1. Cu₂ZnSnO₄ in Pmm2, Mg atom occupying a Cu lattice site (Mg_{Cu}) (site 1 of 2), 1 in 8: PBEsol+DMFT largest lasting moment of a d shell in the paramagnet 0.832 μB, largest instantaneous moment of a d shell 0.934 μB
2. Rb₂SeBr₄ in I4/mmm, S atom occupying a Br lattice site (S_{Br}), 1 in 16: B3PW91 calculated widest gap near the Fermi level 1.864 eV, calculated gap between filled and empty levels 1.864 eV, net spin moment of the cell 1 μB, largest spin moment on one atom 0.294 μB
3. LuHCl in R-3m: r2SCAN+rVV10+SOC volume 16.8 Å³/atom
4. CaCuBi in P31m, neutral Bi-on-Ca antisite (Bi_{Ca}), 27-atom cell: r²SCAN (remark: doubtful: the result may have an error that comes from the set-up or the analysis) mean outward shift of the defect site's first shell of neighbours 0.005 Å
5. monazite-type LaVO₄: HSE06 lattice constant a 6.711 Å, lattice constant b 7.282 Å, lattice constant c 8.393 Å, β of the conventional cell 125.6 °; vs experiment: b = 7.283 Å (powder XRD at ambient pressure, on the paper's own axes)
6. Nb₂V₃Al(101̄0) slab in P6₃/mmc, 8.4 Å film: r2SCAN+rVV10 work function 4.07 eV
7. RuAgBi2O6 in R3, neutral F interstitial, 30-atom cell, from the pure elements: SevenNet-0 (machine-learned potential) defect formation energy -1.56 eV
8. chalcopyrite AgAlSe2 in I-42d: DD-r2SCANH calculated widest gap near the Fermi level 2.594 eV, calculated gap between filled and empty levels 2.594 eV; vs experiment: band gap 2.55 eV